DFT results

optB88-vdW run on (10-10)-oriented B4 ZnO surface, thickness t = 11.4 Å finished: calculated min. direct gap = 1.138 eV; vs measured: bulk ZnO (P63mc): band gap 3.2 eV (300 K)
PBE run on WMo7N8 (Cm), neutral Mo vacancy (site 3 of 5), 32-atom cell finished: density of states within about 0.4 eV of the Fermi energy = 0.455 states/eV per atom
r²SCAN run on AlGaI6O18 (P3) finished: electron effective mass m* = 0.83 m_0
PBEsol run on (11-20)-oriented InVC2 surface (R3m), thickness t = 8.5 Å finished: surface formation energy = 1.68 J/m²
PBE run on (0001)-oriented corundum-type Ga2O3 surface, thickness t = 6.7 Å finished: ionization potential = 7.30 eV
r2SCAN+D3(BJ) run on In2AlNP2 (P3m1), neutral Al vacancy, 24-atom cell, from the pure elements (remark: doubtful: it includes the strain energy of another functional's geometry) finished: formation enthalpy = 3.16 eV
PBEsol run on (001)-oriented SnTe2 surface (Pa-3), thickness t = 3.7 Å finished: average distance from each atom to its closest neighbor = 2.798 Å, height difference between the highest and lowest nuclei in the film = 0.007 Å, shortest interatomic distance = 2.735 Å
PBE+D3(BJ) run on TaReS4 (Pm), sheet, 3 layers finished: calculated min. direct gap = 1.371 eV
PBE run on B2 TaW, Ta_W^{0}, periodic cell with 32 atoms finished: density of states within about 0.4 eV of the Fermi energy = 0.752 states/eV per atom
r²SCAN run on SrPt3O4 (Pm-3n) finished: calculated band gap Eg = 0.00 eV
HSE06@PBE run on orthorhombic GeSe, two-dimensional (2D) nanosheet, 1-layer finished: calculated min. direct gap = 1.616 eV; vs measured: GeSe (Pnma): smallest direct gap 1.52 eV (nanostructure, 4 layers, diffuse reflectance)
r²SCAN run on TiTaRu2 (P4/mmm), Zr_Ti, sublattice concentration 1/8 finished: density of states within about 0.4 eV of the Fermi energy = 0.954 states/eV per atom
LDA+U run on Cu2WS2Se2 (Fmm2) finished: hole eff. mass (directional harmonic avg.) = 0.610 m_0
PET-OMat-S (machine-learned potential) run on (11-20)-oriented Ge4Si3C surface (P3m1), thickness t = 9.4 Å finished: surface formation energy = 0.50 J/m²
PBE0 run on Y2TaNbO8 (P2), Ta_i^{0}, periodic cell with 24 atoms (remark: doubtful: the k-mesh, or the interpolation on it, may be too coarse) finished: calculated largest gap near EF = 2.957 eV, calculated occupied-unoccupied gap = 0.000 eV, net spin magnetisation per cell = 0.500 Bohr magnetons, maximum spin magnetic moment on a single atom = 0.200 Bohr magnetons
BLYP run on CaPbB4C4 (I422), Pb_Ca^{0}, periodic cell with 40 atoms finished: calculated largest gap near EF = 0.438 eV, calculated occupied-unoccupied gap = 0.438 eV